crystal	symmetry	system	experimental value	theory	remark	calculated energy band gap [eV]
NaSnN	#186	-	-	r2SCAN+D3(BJ)	-	1.5
Zn7Hg2S3Te6	#8	-	-	r2SCAN	-	0.4
iron diantimonide(010)	#58	16.1 Å film	bulk FeSb2 (Pnnm): band gap = 0.05 eV	r2SCAN	doubtful	0.0
hafnium germanate	#31	-	-	HSE06@PBE	-	5.6
Zr3RuW2Si3	-	(010) thin film, about 12 Å thick ({10-10} on the underlying hexagonal axes), with Pt for the outermost Si	-	PBEsol+SOC	-	0.0
diamond cubic Si	Fd-3m	-	band gap = 1.14 eV (diamond)	HSEsol	-	1.1
MgZn2O3(010)	#44	19.4 Å film	MgZn2O3 (alloy, P63mc): band gap = 3.99 eV (film, optical transmission)	PBEsol	-	1.5
HfNF	#31	-	-	PBEsol	-	2.7
HfSiO4	I41/amd	(110) surface, 7.0 Å film	bulk HfSiO4 (amorphous): band gap = 6.0 eV	PBE0@PBE	-	6.9
LiBC5(010)	#38	7.6 Å film	-	PBEsol+D3(BJ)	-	0.6
galena (lead sulphide)	-	(001) surface plane, 12.0 Å film	bulk PbS (Fm-3m): band gap = 0.41 eV (powder, diffuse reflectance)	HSEsol	-	1.8
SnHfGeSiO8	#6	-	-	HSE06	-	3.8
zinc metasilicate(100)	#12	11.8 Å film	-	AM05	-	1.3
Bi2Sb2SeTe2S3	-	nanosheet	-	revPBE+D3(BJ)	-	0.5
Sc2In	-	(10-10) thin film, about 9 Å thick, with Hf for the outermost Sc	-	PBE	-	0.0
WSSe	P-3m1	sheet, 1 layer	WSSe (P3m1): optical gap = 1.89 eV (film, 1 layer, 4 K, reflectance contrast and photoluminescence)	PBE0@PBE	-	3.0
Li2ScInO4(100)	#119	4.2 Å film	-	HSE06	-	3.8
chalcopyrite copper aluminium disulphide(110)	-	5.6 Å film	bulk CuAlS2 (chalcopyrite, I-42d): band gap = 3.5 eV (direct)	LDA	-	1.1
LiBaBi(10-10)	#189	14.5 Å film	-	HSE06@PBE	-	1.0
LaNiGa2(100)	#65	4.3 Å film	-	PBE	-	0.0
Hf3SnO8	#42	-	-	HSE06	doubtful: the cell's symmetry or starting geometry may have kept it from a lower structure	5.5
FeB-type hafnium monosilicide(100)	-	10.2 Å film	-	r2SCAN+rVV10	-	0.0
SnSb2Te4	#166	-	-	HSEsol	doubtful: the step to a band edge, which was taken from another method's bands, may not hold here	0.2
aluminium oxide	-	(0001) thin film, about 13 Å thick, with In for the outermost Al	-	HSE06@PBE	-	3.6